Calculated properties

When a two-dimensional (2D) nanosheet of NbSSe (+0.5% biaxial strain in its plane) is calculated with GFN1-xTB (tight binding), the density of states within about 0.2 eV of the Fermi level is 1.544 states/eV per atom, the energy relative to the unstrained cell is 0.502 meV/atom and the mean in-plane stress, positive in tension is 0.356 N/m.
When Ge₃Sn₃N₈ [R3̄m] (-2% biaxial strain in the (11-20) plane) is calculated with HSE06@PBE, the computed smallest direct gap is 1.665 eV.
When wurtzite lithium chloride is calculated with SCAN, the energy of formation is -2.09 eV/atom. As measured, LiCl (NaCl structure, Fm-3m) has a formation enthalpy of -96 kcal/mol (298 K).
When indium arsenide (-2.4% biaxial strain in the (001) plane, other dimensions held) is calculated with GFN1-xTB (tight binding), the energy relative to the unstrained cell is 11.90 meV/atom and the mean in-plane stress, positive in tension is -2.999 GPa.
We ran PET-OMat-S (machine-learned potential) on Ba2ZrTiSe6 [Pmm2] (at 3 GPa) and found that its volume is 26.7 Å³/atom.
When TiIn₂Bi₂As [P6̄m2] is calculated with PBE+D3(BJ) (remark: not the ground state), the volume is 32.9 Å³/atom.
We ran PBEsol on hexagonal lanthanum oxide [P3̄m1] (+1% uniaxial strain along [11-20]) and found that its lattice constant a is 3.897 Å, its lattice constant c is 6.021 Å, its density is 6.777 g/cm³, its mean distance to the nearest neighbour is 2.413 Å, its shortest distance from La to its first shell of neighbours is 2.351 Å and its longest distance from La to its first shell of neighbours is 2.718 Å. As measured, La2O3 (P-3m1 lanthanum oxide) has a = 3.937, c = 6.132 Å (powder XRD). As measured, unstrained La2O3 (hexagonal, P-3m1) has a density of 6.565 g/cm³.
When Li₄Br₃Cl [Pm3̄m] (+1.12% shear strain between [001] and [110]) is calculated with r²SCAN, the hole mass (harmonic mean over directions) is 1.019 m_e, the energy relative to the unstrained cell is 0.202 meV/atom and the shear stress is 0.245 GPa.